Calculated properties

| compound | symmetry | case | theory | remark | result | measured |
|---|---|---|---|---|---|---|
| V5W3O20 | P1, #1 | - | r2SCAN+U | - | G-modulus 52 GPa; Young's modulus E 137 GPa | - |
| Co3RuPd2 | P-3m1, #164 | - | r²SCAN | the magnetic order is undecided | max. atomic moment 2.11 μ_B; saturation magnetisation μ_0M_s 0.00 T; magnitude of the spin polarization at the Fermi level 0.00 %; lowest energy among non-FM spin configurations, referenced to FM -9 meV per magnetic atom | - |
| Pt18Te17 | Cm, #8 | - | r2SCAN+rVV10 | - | net magnetization 0.00 μ_B/atom | - |
| V4Ga2C3 | P63/mmc, #194 | - | r²SCAN | - | density ρ 6.24 g/cc; energy relative to the most stable decomposition products -3 meV atom⁻¹; crystal binding energy relative to isolated atoms 5.79 eV per atom; DOS at EF 0.38 per eV per atom | - |
| CeSmN2 | R-3m, #166 | - | r²SCAN | - | G-modulus 94 GPa; Young's modulus E 230 GPa | - |
| InZr2N2 | P4/nmm, #129 | - | r²SCAN | - | compression modulus 127 GPa | - |
| RbHf2S4 | P21/m, #11 | (001)-oriented surface | r²SCAN | - | surface energy 0.29 J m-2 | - |
| K2Au3Si4O8 | P-1, #2 | - | r²SCAN | - | compression modulus 56 GPa | - |
| NiTi13Sn2O32 | Immm, #71 | - | r2SCAN+U | - | compression modulus 214 GPa | - |
| molybdenum sulfide selenide (MoSeS) | P-6m2, #187 | - | HSE | - | calculated bandgap 1.03 eV | MoSeS (P3m1): optical gap 1.68 eV (film, 1 layer, photoluminescence) |
| Mn7Ge2Si | I4/mmm, #139 | - | r²SCAN | - | average volume per atom 13.6 Å³/atom | - |
| Na3Ta8N12 | P-31m | - | r²SCAN | - | formation energy per atom -1.10 eV per atom | - |
| beta-HgS | F-43m | - | HSEsol | - | average volume per atom 25.0 Å³/atom | volume 25.05 Å³/atom (diffraction) |
| TlBa2NbO6 | R-3 | (10-14) surface | r²SCAN | - | VBM depth below vacuum 6.01 eV | - |
| ThNiAuGaAl | P4/nmm, #129 | - | r²SCAN | - | formation energy per atom -0.67 eV per atom | - |
| PbMn8Si15O40 | P-1, #2 | - | r2SCAN+U | - | average volume per atom 10.0 Å³/atom | - |
| CaGa2SiO6 | P21/c, #14 | - | r²SCAN | - | calculated bandgap 4.24 eV | - |
| Sc10RuRhPd6CuHg | P4/nmm | - | r²SCAN | - | formation energy per atom -0.79 eV per atom | - |
| KMgBi | P4/nmm, #129 | - | HSE | - | calculated bandgap 0.98 eV | band gap 0.02 eV (single crystal, 5.2 K, scanning tunnelling spectroscopy) |
| NaCu4Cd7 | P4/mbm, #127 | - | GGA-PBEsol | - | density ρ 8.14 g/cc; energy relative to the most stable decomposition products 101 meV atom⁻¹; DOS at EF 0.38 per eV per atom | - |
| TiPt6Zn | P4/mmm | (113) surface | r²SCAN | - | vacuum work function 5.12 eV | - |
| SnF3 | C2/c | - | r²SCAN | - | average volume per atom 15.7 Å³/atom | - |
| NaLiHgZnGa2S6 | C2, #5 | (101)-oriented surface | r²SCAN | - | surface energy 0.43 J m-2 | - |
| YZnGaGe | P-3m1, #164 | (0001)-oriented surface | r²SCAN | - | vacuum work function 4.46 eV | - |